TaZrC₂ [P4̄m2] / PET-OMAD-S (machine-learned potential) / energy of formation -0.20 eV per atom
Heusler LuNi2Sn [Fm-3m] / DFT (PBEsol) (remark: without LO-TO splitting) / top optical phonon 173 cm⁻¹
rock-salt SrSe / HSE06 hybrid DFT / theoretical band gap 3.02 eV [observed: band gap 3.81 eV (NaCl type, single crystal, 2 K, indirect, X conduction band to Γ valence band)]
C [Fd-3m], +1.6% biaxial strain in the (001) plane / r2SCAN meta-GGA / hole mass (harmonic mean over directions) 0.313 m_e / energy relative to the unstrained cell 9.772 meV/atom / mean in-plane stress, positive in tension 18.18 GPa [observed: C (diamond, Fd-3m): hole mass 1.1 m_e (single crystal, effective mass from Hall data, natural p-type, Hall measurements)]
LaAu₂B₂ [I4/mmm], cell parameters taken from LaCo₂B₂ / DFT (PBEsol) / theoretical band gap 0.00 eV
half-Heusler LiAlSi, +2% biaxial strain in (110), no Poisson relaxation / DFT-LDA (remark: without LO-TO splitting) / top optical phonon 371 cm⁻¹
CaCu2Si2 [I4/mmm] / DFT (PBEsol) / volume 15.8 Å³ per atom [observed: volume 16.32 Å³/atom (diffraction)]
rock-salt CsF [Fm3̄m], biaxially strained by -3% in the (001) plane / DFT (PBEsol) (remark: without LO-TO splitting) / top optical phonon 156 cm⁻¹ [observed: CsF (Fm-3m): highest zone-centre phonon 127 cm⁻¹ (film, far-infrared transmission)]
smithsonite (ZnCO3) [R-3c] / GW (G₀W₀@PBEsol) / theoretical band gap 6.16 eV
LiCdPS₄ [I4̄], cell parameters taken from LiZnPS₄ / PBE0 / theoretical smallest direct gap 4.902 eV
zinc-blende GaP [F-43m], at 0.5 GPa / PW91 (remark: doubtful) / mean electron mass 0.31 electron masses [observed: GaP (F-43m): electron mass 0.25 m_e (n-type, cyclotron mass, B along [100], pulsed-field cyclotron resonance)]
PtS [P4₂/mmc], uniaxial [001] strain of -2.25%, laterally clamped / HSE06 hybrid DFT / theoretical smallest direct gap 2.019 eV [observed: PtS (tetragonal, B17, P42/mmc): band gap 0.64 eV (polycrystal, thermal gap, p-type)]
TiVSi₂ [P4/mmm] / r2SCAN meta-GGA / energy of formation -0.19 eV per atom
zinc-blende InP [F-43m], -2% uniaxial strain along [111] / DFT (PBEsol) / lattice constant a 5.854 Å / density 4.829 g/cm³ / mean distance to the nearest neighbour 2.523 Å / shortest distance from P to its first shell of neighbours 2.523 Å / longest distance from P to its first shell of neighbours 2.539 Å / mean transverse strain 0.487 % [observed: unstrained InP (F-43m): density 4.8 g/cm³ (given as specific gravity); unstrained InP (cubic, F-43m): a = 5.869 Å]
Ti2AlN [P63/mmc], +2.4% biaxial strain in the (0001) plane / r2SCAN meta-GGA / theoretical band gap 0.00 eV [observed: unstrained Ti2AlN (MAX phase, P63/mmc): band gap 0 eV (a metal, no gap)]
Ru₃Ag [P4/mmm] / DFT-LDA / volume 13.9 Å³ per atom